First-principles data

According to a hybrid's calculation of manganese's light (HSE06 ΔSCF on r²SCAN+U's structure, scaled to measurement), BaCaAlO3Cl [P4/nmm] (ion: Mn2+, site: Ca) has a Mn²⁺ photoluminescence (PL) energy of 1.546 eV.
At the r2SCAN level, DyAgTe2 [P-421m] shows an elastic shear modulus of 23 GPa and a Young's modulus of 58 GPa.
At the LDA level, Zr3RuO [Cmcm] shows a bulk elastic modulus of 184 GPa.
According to PBEsol, chalcopyrite CuBS2 has a bulk elastic modulus of 129 GPa.
At the evGW0 from r²SCAN level, Bi2ZrO5 [Pnma] shows a minimum direct band gap (evGW0) of 2.68 eV.
At the r²SCAN+rVV10 level, Ag2GeS3 [Cc] shows a magnetization M of 0.00 μ_B/atom.
According to HSE06, VSi7As8S8 [P1] has a computed bandgap of 1.38 eV.
At the r²SCAN+rVV10 level, K3TaSe4 [I-43m] shows a ΔH_f of -1.30 eV/atom.
According to r2SCAN, Co3Si [P63/mmc] has a magnetization M of 0.99 μ_B/atom.
According to r²SCAN+rVV10, ErCu2ScTe4 [P3m1] has an atomic volume of 26.4 Å³/atom.
At the HSE06 level, ZnGeO3 [Pnma] (remark: or more) shows a smallest HSE06-calculated vertical energy difference between the electron band and the next band near the CB edge of 3 eV.
At the r2SCAN level, SrSn3 [R-3m] shows a theoretical density of 6.21 g/cm^3, a signed distance to the hull of all other phases (positive above) of 63 meV/atom, a crystal binding energy relative to isolated atoms of 3.28 eV/atom and a DOS at the Fermi level of 0.41 per eV per atom.
At the r²SCAN+rVV10 level, Nd2RhGe3 [Pmm2] shows a ΔH_f of -0.89 eV/atom.
At the RPA, on RPBE's structures level, a (10-11)-oriented surface of Pd3AuBi8 [R-3] shows a RPA adsorption energy of H of 0.47 eV, a ΔE_ads of CO at the RPA level of -0.14 eV and a RPA relative adsorption energy E_ad(H) − E_ad(CO) of 0.61 eV.
According to r2SCAN, the (211) surface of DyTl3 [Pm-3m] has an E_surf of 0.67 J/m^2.
At the r2SCAN level, WC-type VN [P-6m2] shows a ΔH_f of -1.35 eV/atom. In experiments on VN (Fm-3m), the formation enthalpy is -217.9 kJ/mol (298 K, Kubaschewski thermochemical tables).
According to r²SCAN+rVV10, BaCaNi [P21/m] has an atomic volume of 34.5 Å³/atom.
According to r2SCAN, a (111)-oriented surface of A15 Ti3Ir has a work function of 3.57 eV.
At the r2SCAN level, a (111)-oriented surface of CsCl-type LaIn [Pm-3m] shows an E_surf of 0.91 J/m^2.
According to HSE06, spinel CdFe2O4 has a computed bandgap of 3.39 eV. Measurements on CdFe2O4 (Fd-3m) find a band gap of 2.3 eV (n-type).
According to r²SCAN+rVV10, Ge7WTe16 [I-4] has a bulk elastic modulus of 19 GPa.
At the r²SCAN+rVV10 level, a (10-17)-oriented surface of Bi2Sb2Te3Se3 [R3m] shows an E_surf of 0.46 J/m^2.
According to learned potential, on a structure that it relaxed and DFT didn't, the (103) surface of BaAuZn2Ge [I4mm] has a MLIP adsorption energy of O (MLIP-relaxed structure, no DFT relaxation) of -0.40 eV.
According to r2SCAN, RbPbPS4 [P212121] has a position of the hole polaron level relative to the valence band edge of 1.26 eV and a self-trapping energy for holes of 0.38 eV.